Computed values

ilmenite TiCoO3
functional: PBEsol
density of states within about 0.4 eV of the Fermi energy: 0.493 states/eV per atom
spin polarisation of the electronic states near the Fermi level: -97.53 %
maximum local spin moment: 2.490 μ_B
experimental value: ordered moment = 3.08 μB (for Co, at 1.5 K, by neutron diffraction, on a powder)

Ir3Ru7 [P-6m2, #187], substitutional copper impurity at the ruthenium site (CuRu) (site 1 of 4), 4.76% Cu doping
functional: r2SCAN
cell parameter a: 2.708 angstrom
c-axis length: 21.54 angstrom
⟨d⟩ from the doped site to its 12 NNs: 2.682 angstrom
lattice volume change on a per-atom basis: -0.296 %

Al2Ga2AsSb3 [Cm, #8]
functional: HSE06
formation energy from the elements: -0.32 eV per atom

Cu2PtMn [I4/mmm, #139], (100) facet, 3.7 Å thick film
functional: HSE06
maximum local spin moment: 4.518 μ_B

InMnGaF6 [P312], (11-20) surface, 8.1 Å film
functional: HISS
electron affinity: 2.24 eV

Hf5ScN6 [C2/m, #12], substitutional phosphorus impurity at the nitrogen site (PN) (site 1 of 2), 1 of 18 replaced
functional: r2SCAN
density of states within about 0.4 eV of the Fermi energy: 0.291 states/eV per atom

Cs2GeClBr5 [I4mm, #107]
functional: HSE06
theoretical max. energy gap near EF: 2.686 eV
theoretical energy of the lowest unoccupied state relative to the highest occupied state: 2.086 eV

SiC [Amm2, #38], neutral antisite silicon on the carbon sublattice (SiC) (next to 2 C), 48-atom cell, C-rich growth conditions
functional: PET-OMat-S (machine-learned potential)
energy of formation: -0.48 eV

Ag2Ti [P6/mmm, #191], (10-11) facet, 11.1 Å thick film
functional: optB86b-vdW
work function Φ: 4.49 eV

Mo2ZrB4 [Immm, #71], (100) facet, 7.8 Å thick film
functional: mBEEF
density of states within about 0.2 eV of the Fermi energy: 0.440 states/eV per atom

Al4Ru5Nb [P4/mmm, #123]
functional: PET-OMAD-S (machine-learned potential)
C44: 107.7 GPa
νH: 0.281
aggregate compressional wave velocity VP: 6.417 km/s
polycrystalline transverse sound velocity: 3.541 km/s
Debye characteristic temperature from elastic data: 491.4 K

GaPt6Ba2As [R-3m, #166], (11-20) facet, 10.0 Å thick film
functional: PBEsol
density of states within about 0.2 eV of the Fermi energy: 0.473 states/eV per atom